Computed values

| Formula | Symmetry | Case | Functional | Remark | Result | experiment |
|---|---|---|---|---|---|---|
| monoclinic RhSn | C2/m, No. 12 | - | PBEsol | - | atomic volume 17.1 Å^3/atom | RhSn (P213): volume = 16.90 Å³/atom (diffraction) |
| Mo2Co3Al | P4/mmm | - | vdW-DF3-opt2 | doubtful: it includes the strain energy of another functional's geometry | E − E(Cmmm) -81.90 meV per atom | - |
| rhombohedral Pb₂TiBiSe₆ | R3̄, No. 148 | -1% (0001) biaxial strain | SevenNet-l3i5 (machine-learned potential) | - | atomic volume 28.3 Å^3/atom | - |
| tetragonal ZrGeO₄ (zirconium orthogermanate) | P4/nbm, No. 125 | biaxially strained by +2% in the (001) plane, cell otherwise fixed | evGW0@r²SCAN | - | calculated minimum direct energy gap 5.446 eV | - |
| 1T-platinum(IV) selenide | P3̄m1, No. 164 | +0.75% (0001) biaxial strain | rev-vdW-DF2 | - | density of states N(E) averaged over approximately EF ± 0.2 eV 0.282 states/eV per atom; average Fermi velocity 4.475 10⁵ m/s; strain energy Es 1.261 meV per atom; average in-plane stress (tensile positive) 1.297 GPa | - |
| rhombohedral W₂Al₃C₅ | R3̄m, No. 166 | - | PET-OMat-S (machine-learned potential) | - | modulus of rigidity (Hill average) 96.93 GPa; isotropic Young's modulus in the Voigt–Reuss–Hill (VRH) scheme 255.2 GPa; C11 386.0 GPa; C12 152.0 GPa; C13 153.4 GPa; C33 395.6 GPa | - |
| trigonal Sn₃Zr₂SSe₉ | P3m1, No. 156 | - | rev-vdW-DF2 | doubtful: the gap is so narrow that the bands may be inverted | electron band mass 0.42 m0 | - |
| C6H8FNSe2 | P41 | - | HSEsol | - | calculated energy band gap 3.83 eV | - |
| Ni4Rh5Cu | P4/mmm | - | HSE06 | doubtful: it includes the strain energy of another functional's geometry | E_form 0.16 eV/atom | - |
| tetragonal MgCdTeSe | P4/mmm, No. 123 | - | HSE06 | - | density of states N(E) averaged over approximately EF ± 0.2 eV 0.034 states/eV per atom | - |
| tetragonal Tl₂CuCl₂Br₂ | I4/mmm, No. 139 | +2% (110) biaxial strain | vdW-DF-cx | - | density of states N(E) averaged over approximately EF ± 0.2 eV 0.508 states/eV per atom | - |
| GeSbGaTe4 | - | sheet | r2SCAN | doubtful: the gap is so narrow that the bands may be crossed or inverted | calculated minimum direct energy gap 0.565 eV | - |
| M-type lutetium orthotantalate | C2/c, No. 15 | -0.5% (001) biaxial strain | HSE06 | - | longest O bond length in the first coordination shell 1.949 Å; strain perpendicular to the (001) plane 0.427 % | - |
| monoclinic Tl₂CaMn₂Te₄ | C2/m, No. 12 | - | r²SCANh | - | magnetic moment 0.00 μ_B/atom | - |
| trigonal ordered Ga₀.₈₇₅Al₀.₁₂₅Te | P3m1, No. 156 | - | HSE06+D3(BJ) | - | calculated minimum direct energy gap 1.514 eV | - |
| triclinic C₁₀H₆S₂ | P1̄, No. 2 | under an applied pressure of 0.5 GPa | HSE06+D3 | - | a 5.721 Å; lattice parameter b 7.603 Å; unit cell dimension c 9.491 Å; calculated density 1.576 g/cc; average nearest-neighbor distance ⟨dNN⟩ 1.220 Å; smallest first-neighbour distance of sulfur 1.717 Å | - |